CaNi2O4 in Imma, orthorhombic / r²SCAN+U / computed bandgap 1.11 eV
AgPtBr5 in P-1, triclinic / HSE06 / computed bandgap 1.37 eV
NiFe2TiO6 in R3 / r²SCAN+U / computed bandgap 2.46 eV
K2PtC2 in P-3m1, trigonal / r²SCAN / computed bandgap 1.08 eV
Li3TbBi2 in P-3m1, trigonal / HSE06 (remark: 4f levels left out) / computed bandgap 0.09 eV
thallium bismuth telluride in R-3m, rhombohedral, start: r²SCAN / GW (G0W0 from r²SCAN) / computed bandgap 0.77 eV
ScZrRh6Be in F-43m / r²SCAN / computed bandgap 0.00 eV
CsNaBaBr4 in Pnma, orthorhombic / HSEsol / computed bandgap 4.98 eV
NaLiB2O4 in I-4 / HSE06 / computed bandgap 8.93 eV
Mg3TeSeS in Cc, monoclinic / HSE06 / computed bandgap 3.60 eV
Mg5TeO6(TeO3)2 in P3, trigonal / HSE06 / computed bandgap 4.86 eV
CdZnSiTe4 in I-4, tetragonal / HSEsol / computed bandgap 1.78 eV
IrSeI in F-43m, cubic, start: r²SCAN / GW (G0W0 from r²SCAN) / computed bandgap 1.80 eV
chalcopyrite CuBS2 / GGA-PBEsol / computed bandgap 1.62 eV; vs experiment: optical gap 3.61 eV (at an unstated temperature, by diffuse reflectance, on a powder)
Pd3Pb2S2 in I2_13, cubic / r²SCAN / computed bandgap 0.00 eV
Fr2TiSi3O9 in P6_3/m, hexagonal / r²SCANh / computed bandgap 4.50 eV
ZrGeBr6 in R-3, rhombohedral / HSE06+D3 / computed bandgap 2.40 eV
LiYSe2 in R-3m, rhombohedral / HSE06 / computed bandgap 2.32 eV
Li2RhGa in F-43m, cubic / r²SCAN / computed bandgap 0.00 eV
CuNi4O5 in C2/m, monoclinic / r²SCAN / computed bandgap 0.78 eV
Rb2AgFeBr6 in I4/m, tetragonal / r²SCAN+rVV10 / computed bandgap 0.58 eV
ordered Ti2Cd0.5Zn0.5 in P4/mmm, tetragonal / GGA-PBE / computed bandgap 0.00 eV
Cs4As2O7 in Cm, monoclinic / GGA-PBE / computed bandgap 3.26 eV
CsRbGeF6 in P312 / HSE06 / computed bandgap 7.97 eV